Simulation summary

At the HSE06 hybrid DFT level, rhombohedral CuTaO3 (copper tantalum oxide) (space group R-3, No. 148) shows a calculated minimum vertical gap between the valence and conduction bands of 3.25 eV, a calculated electronic band gap Eg with SOC included of 3.21 eV, a mass density of 8.03 g/cm³ and an energy above the lowest-energy combination of other phases of 118 meV per atom. Experiment gives CuTaO3 (R-3c) a band gap of 2.23 eV (powder, diffuse reflectance).
At the HSE06 hybrid DFT level, rhombohedral Li2Mo3Se4 (lithium molybdenum selenide) (space group R-3, No. 148) shows a calculated minimum vertical gap between the valence and conduction bands of 2.10 eV and a calculated electronic band gap Eg with SOC included of 2.02 eV.
At the r2SCAN meta-GGA level, orthorhombic Na2CuP (sodium copper phosphide) (space group Cmcm, No. 63) shows a calculated minimum vertical gap between the valence and conduction bands of 1.03 eV.
At the HSE06 hybrid DFT level, orthorhombic AcTaO4 (actinium tantalum oxide) (space group Pnma, No. 62) shows a calculated minimum vertical gap between the valence and conduction bands of 4.89 eV.
According to HSE06 hybrid DFT, LiBa2YH4O2 (space group I4/mmm) has a calculated minimum vertical gap between the valence and conduction bands of 2.78 eV and a calculated electronic band gap Eg with SOC included of 2.46 eV.
At the HSEsol level, Ba3Ge4S (space group Pnma) shows a calculated minimum vertical gap between the valence and conduction bands of 1.10 eV, a calculated electronic band gap Eg with SOC included of 1.01 eV, a mass density of 5.16 g/cm³ and an energy above the lowest-energy combination of other phases of 6 meV per atom.
At the HSE06 hybrid DFT level, CsRbBeSiTe4 (space group C2) shows a calculated minimum vertical gap between the valence and conduction bands of 2.33 eV and a calculated electronic band gap Eg with SOC included of 2.04 eV.
At the HSE06 hybrid DFT level, Ga7As3O18 (space group P21/c) shows a calculated minimum vertical gap between the valence and conduction bands of 3.94 eV and a calculated electronic band gap Eg with SOC included of 3.85 eV.
According to HSE06 hybrid DFT, orthorhombic Y3AlO6 (yttrium aluminum oxide) (space group Pnma, No. 62) has a calculated minimum vertical gap between the valence and conduction bands of 5.99 eV, a mass density of 4.55 g/cm³ and an energy above the lowest-energy combination of other phases of 51 meV per atom.
At the HSE06 hybrid DFT level, Ruddlesden-Popper barium orthoplumbate shows a calculated minimum vertical gap between the valence and conduction bands of 3.28 eV and a mass density of 7.37 g/cm³. In the lab, it shows a density of 7.34 g/cm³ (tetragonal).
According to PBE0, HfAuGa (space group F-43m) has a calculated minimum vertical gap between the valence and conduction bands of 1.92 eV, a mass density of 12.21 g/cm³ and an energy above the lowest-energy combination of other phases of 40 meV per atom.
According to r²SCAN+rVV10, orthorhombic SiPSe (space group Pnna, No. 52) has a calculated minimum vertical gap between the valence and conduction bands of 2.37 eV.
According to HSE06 hybrid DFT, triclinic Al3Mg5CaK3P8 (space group P1, No. 1) has a calculated minimum vertical gap between the valence and conduction bands of 2.35 eV.
At the HSE06 hybrid DFT level, triclinic AlCuLi2SiS5 (space group P1, No. 1) shows a calculated minimum vertical gap between the valence and conduction bands of 2.22 eV, a mass density of 2.56 g/cm³ and an energy above the lowest-energy combination of other phases of 33 meV per atom.
According to HSE06 hybrid DFT, Zn7Ge(SH)8Cl8 (space group P1) has a calculated minimum vertical gap between the valence and conduction bands of 4.43 eV and a calculated electronic band gap Eg with SOC included of 4.42 eV.
According to HSE06 hybrid DFT, cubic AgVF6 (silver vanadium fluoride) (space group Ia-3, No. 206) has a calculated minimum vertical gap between the valence and conduction bands of 2.44 eV.
According to HSE06 hybrid DFT, monoclinic GaAgLi2SiS5 (space group P21, No. 4) has a calculated minimum vertical gap between the valence and conduction bands of 3.62 eV, a mass density of 3.11 g/cm³ and an energy above the lowest-energy combination of other phases of -6 meV per atom.
According to HSE06 hybrid DFT, triclinic BaSi5BO2N7 (space group P1, No. 1) has a calculated minimum vertical gap between the valence and conduction bands of 5.79 eV and a calculated electronic band gap Eg with SOC included of 5.44 eV.
According to HSE06 hybrid DFT, B-tantalum pentoxide has a calculated minimum vertical gap between the valence and conduction bands of 5.00 eV. When Ta2O5 (Amm2) is measured, the band gap is 4.0 eV (powder, diffuse reflectance).
At the HSE06 hybrid DFT level, orthorhombic ordered Ga0.5Al1.5O3 (space group Imma, No. 74) shows a calculated minimum vertical gap between the valence and conduction bands of 5.71 eV, a mass density of 4.30 g/cm³ and an energy above the lowest-energy combination of other phases of 23 meV per atom. Experimentally, Ga0.5Al1.5O3 (alloy, R-3c) has a band gap of 7.88 eV (film, XPS energy-loss onset).
According to HSE06 hybrid DFT, monoclinic TlLaW2O8 (thallium lanthanum tungsten oxide) (space group P2, No. 3) has a calculated minimum vertical gap between the valence and conduction bands of 3.35 eV and a calculated electronic band gap Eg with SOC included of 3.29 eV.
At the HSEsol level, monoclinic CsAs3O6 (space group P21, No. 4) shows a calculated minimum vertical gap between the valence and conduction bands of 5.27 eV, a calculated electronic band gap Eg with SOC included of 5.04 eV, a mass density of 3.85 g/cm³ and an energy above the lowest-energy combination of other phases of 21 meV per atom.
At the HSE06 hybrid DFT level, TiB2O5 (space group Pbcn) shows a calculated minimum vertical gap between the valence and conduction bands of 4.98 eV.
According to r2SCAN meta-GGA, monoclinic Ag4TeO8S (space group C2/c, No. 15) has a calculated minimum vertical gap between the valence and conduction bands of 0.74 eV.